Calculated properties

Formula	Space group	Case	experimental value	Method	Remark	Result
SiGeN$_2$O	P2$_1$	(100) surface plane, film 19.1 angstroms in thickness	-	LDA	-	avg. NN distance r$_{NN}$ 1.677 Å; film thickness t from the outermost nuclear positions 17.51 Å; separation of the closest pair of atoms 1.593 Å
IrNiSi$_2$	Pmn2$_1$	-	-	LDA	-	mean density of states in a window of roughly ±0.4 eV centred on E$_F$ 0.217 states/eV per atom
TiNbGe$_4$	F222	-	-	PET-OMAD-S (machine-learned potential)	-	formation energy from the elements -0.49 eV/atom
SrCu$_2$O$_3$	Pmmn	(100) surface plane, film 8.0 angstroms in thickness	-	r2SCAN	-	calculated minimum direct band gap 0.178 eV
Au3Cu	Pm-3m	(111) surface, 6.9 Å film	-	PBE+D3	doubtful: the k-mesh, or the interpolation on it, may be too coarse	work function Φ 5.10 eV
Ti$_3$VSi$_2$Ge$_2$	Pmmm	$\mathrm{In_{Ge}}$ center, 1/8 substitution	-	PBE	-	ΔE$_{sub}$ 1.31 eV
Sb$_4$SSe$_3$Te$_2$	Cm	2D sheet, 1L	-	rev-vdW-DF2	-	formation energy from the elements -0.17 eV/atom
TiNb$_2$TaO$_8$	Pm	-	-	WC	-	mean density of states in a window of roughly ±0.4 eV centred on E$_F$ 0.493 states/eV per atom
β-cristobalite SiO$_2$	I-42d	(110) surface plane, film 8.8 angstroms in thickness	SiO2 (phase not stated): electron affinity = 0.9 eV	RPBE+D3	-	electron affinity χ 3.49 eV
InGa$_2$Bi$_3$	P3m1	$\mathrm{V_{Bi}}^{0}$ center (next to 1 Ga and 3 In), periodic cell with 24 atoms	-	revPBE	doubtful	mean density of states in a window of roughly ±0.4 eV centred on E$_F$ 0.284 states/eV per atom
PbBrI	R3m	2D sheet, 1L	-	LDA (VWN)	-	calculated bandgap energy 2.57 eV
1T-TaS$_2$	-	2D sheet, N = 2 layers	TaS2 (P-3m1): work function = 5.2 eV	PBEsol	-	work function Φ 5.19 eV
MgPd$_5$P	P4/mmm	$\mathrm{Li_{Mg}}$ center, 1/4 substitution	-	PBEsol	-	ΔE$_{sub}$ 1.27 eV
Bi$_2$ScSbSe$_2$Te$_4$	-	$\mathrm{Sb_{Bi}}^{0}$ center (6-fold site) in a sheet, pure-element reservoirs, 20-atom supercell	-	MACE-MPA-0 (machine-learned potential)	-	defect formation enthalpy ΔH$_f$ 0.38 eV
Sb4SeTe5	Cm	-	-	MACE-MPA-0 (machine-learned potential)	-	cell volume per atom 33.4 Å³ per atom
NbC	P6$_3$/mmc	-	-	PBE	-	mean density of states in a window of roughly ±0.2 eV centred on E$_F$ 0.481 states/eV per atom
ZnAlGaSe$_4$	I-4	$\mathrm{Ge_{Ga}}$ center, 1/5 substitution	-	r2SCAN	-	unit-cell edge length a 5.567 Å; c 11.02 Å; average distance from the impurity site to the 4 nearest atoms 2.542 Å; relative change in mean atomic volume 0.690 %
YAl$_2$Si$_2$	P-3m1	(11-20) surface plane, film 8.4 angstroms in thickness	-	WC	doubtful: it includes the strain energy of another functional's geometry	E$_{surf}$ 1.25 J m⁻²
Ge$_3$Si$_3$N$_8$	Imm2	-	-	LDA	-	electron effective mass m* 0.37 m_e
Se	P3121	neutral Se vacancy, under -0.8% of biaxial strain in the (0001) plane, 27-atom cell, from the pure elements	-	PBE+D3(BJ)	doubtful: it includes the strain energy of another functional's geometry	defect formation enthalpy ΔH$_f$ 1.23 eV
NbWS$_4$	P-6m2	$\mathrm{Br_{S}}$ center (next to 3 W), 1/16 substitution	-	MACE-MPA-0 (machine-learned potential)	doubtful: it includes the strain energy of another functional's geometry	ΔE$_{sub}$ 1.30 eV
LuFe2B2C	Fmmm	-	-	PET-OMat-S (machine-learned potential)	-	cell volume per atom 10.8 Å³ per atom
SnGe$_7$SSe$_5$Te$_2$	Pm	-	-	optB88-vdW	-	calculated bandgap energy 0.81 eV
GeSb2Te4	R3m	As substituting for Te (next to 3 Sb), 1 in 16	-	PET-OMat-S (machine-learned potential)	doubtful: it includes the strain energy of another functional's geometry	ΔE$_{sub}$ 0.26 eV
zinc-blende InP	F-43m	-	volume = 25.03 Å³/atom (diffraction)	Vashishta (force field)	-	cell volume per atom 25.3 Å³ per atom
MnZnOS	P3m1	-	-	PBE	-	formation energy from the elements -0.93 eV/atom
Ga$_4$TeSe$_2$S	P2/m	-	-	GLLB-SC	-	directionally averaged hole effective mass (harmonic mean) 0.292 m_e
WGe2	I4/mmm	(001) surface, 8.3 Å film	-	PET-OMat-S (machine-learned potential)	-	E$_{surf}$ 1.32 J m⁻²
HfSTe	-	2D sheet	-	PBE	doubtful: the k-mesh, or the interpolation on it, may be too coarse	unit-cell edge length a 3.779 Å; avg. NN distance r$_{NN}$ 2.667 Å; vertical height h between the lowest and highest atoms 3.236 Å; mean bond length at the Te site for 3-fold coordination 2.908 Å
WMo$_3$N$_4$	P-3m1	$\mathrm{Ta_{W}}$ center, 1/4 substitution	-	PBEsol	-	mean density of states in a window of roughly ±0.4 eV centred on E$_F$ 0.373 states/eV per atom
Ga$_4$Te$_2$SeS	-	$\mathrm{Ge_{Ga}}$ center (next to 1 Ga, 1 S and 2 Te) in a sheet, with 25% germanium	-	PBEsol	-	work function Φ 4.00 eV
Mg$_3$Zn$_5$S$_8$	Pm	$\mathrm{V_{S}}^{0}$ center (site 6 of 8), periodic cell with 32 atoms	-	r2SCAN	-	average nearest-neighbor outward relaxation at the defect site -0.164 Å; displacement d$_{max}$ of the most displaced host atom 0.626 Å